Simulation summary

## cubic Rh3Cr (Pm-3m)
PW91 results
computed band gap: 0.00 eV

## tetragonal ordered Sr0.5Ca0.5ZrO3 (I-42m), +2% strain applied along the [001] axis
HSE06@PBE results
computed band gap: 5.66 eV

## hexagonal WMo2N3 (P-6m2)
PBEsol results
computed band gap: 0.00 eV

## elemental silicon (Si), sheet
HSE06 results
computed band gap: 0.00 eV

## rhombohedral Ir4TaScLi2 (R-3m)
PBEsol results
computed band gap: 0.00 eV

## trigonal ordered Ga0.75Al0.25N (P3m1), biaxially strained by +2% in the (0001) plane
HSE06@PBE results
computed band gap: 3.39 eV
measured: Ga0.75Al0.25N (alloy, amorphous): optical gap = 4.1 eV (film, from transmission cutoff near 300 nm, UV-visible transmission)

## CuPt-ordered In0.5Al0.5P (R3m)
PW91 results
computed band gap: 1.38 eV
measured: In0.5Al0.5P (alloy, F-43m): smallest direct gap = 2.69 eV (film, 5 K)

## orthorhombic ZrGeTe4 (Cmc21)
PBE results
computed band gap: 0.41 eV
measured: band gap = 0.5 eV (photoresponse onset)

## BeCdO2 (P3m1)
PBE results
computed band gap: 0.00 eV

## tetragonal HgCs2GeBr6 (P4/mmm)
MS2 results
computed band gap: 0.00 eV

## In3GaN4 (Cm)
HSE06 results
computed band gap: 1.17 eV

## Mg2GePBr3 (P4/mmm), on the lattice of Mg2SnPBr3
LDA results
computed band gap: 0.00 eV